Computed values

1. 15R-SiC (R3m), +1.2% biaxial strain in the (0001) plane: GGA-PBEsol mean atomic volume 10.6 Å³/atom; vs expt.: unstrained SiC (P3m1): volume = 10.33 Å³/atom (diffraction)
2. monoclinic C5Nb6 (#12): revPBE DOS near EF (about ±0.4 eV) 0.355 states/eV per atom
3. S3Se3Sn2Ti, freestanding sheet, +1% uniaxial strain along the shortest lattice vector: WC (remark: doubtful) WF 5.96 eV
4. GeO6Si2 (#5): MS2 mean atomic volume 13.0 Å³/atom
5. HfS6VZr (#156), at the lattice parameters of HfZrVSe6: GGA-PBEsol DOS near EF (about ±0.2 eV) 0.366 states/eV per atom, electron spin polarization in an energy window around EF 90.55 %, highest spin moment of any atom 1.352 Bohr magnetons
6. C5HfTa2V2 (#71), (010) plane strained biaxially by -1.6%: PET-OMat-S (machine-learned potential) mean atomic volume 10.4 Å³/atom
7. ClCs2F (#166): GGA-PBE ΔHf -2.30 eV/atom
8. WMoS2Se2 (P-6m2): GFN1-xTB (tight binding) (remark: doubtful: it relaxed to a cell whose proportions differ from the given one's by over 8%) calculated Eg^dir 0.521 eV; vs expt.: WMoS2Se2 (alloy, P63/mmc): optical gap = 1.74 eV (nanostructure, UV-Vis absorbance)
9. InN2Y (#164), pressurized to 8 GPa: HSE06@PBE calculated Eg^dir 2.082 eV
10. GaInO3 (#161), (0001) plane strained biaxially by +1.5%: HSE06@PBE calculated E_gap 3.07 eV; vs expt.: unstrained GaInO3 (β-Ga2O3 type, C2/m): band gap = 3.3 eV (approximate)
11. GeSi3 (#31): r²SCAN calculated Eg^dir 0.845 eV
12. In3N8V3 (#174): r²SCAN ΔHf -0.38 eV/atom
13. HfPtSi (#216), at the lattice parameters of TiPtSi: MACE-MPA-0 (machine-learned potential) (remark: without LO-TO splitting) highest-frequency Γ mode without LO–TO splitting 311 cm-1
14. GeO8Ti3 (#65), (010) plane strained biaxially by -2.4%: GFN1-xTB (tight binding) (remark: doubtful) electron band mass 1.56 m₀
15. SiSn (#51), (001) plane strained biaxially by -0.8%: GGA-PBEsol maximum first-shell Si–neighbour separation r_max 2.581 Å, perpendicular strain ε⊥ along the (001) normal 0.699 %
16. γ-copper monobromide, under uniaxial strain of -0.8% in the [110] direction: BLYP E_strained − E_unstrained 0.166 meV atom⁻¹, uniaxial tensile stress (negative in compression) -0.230 GPa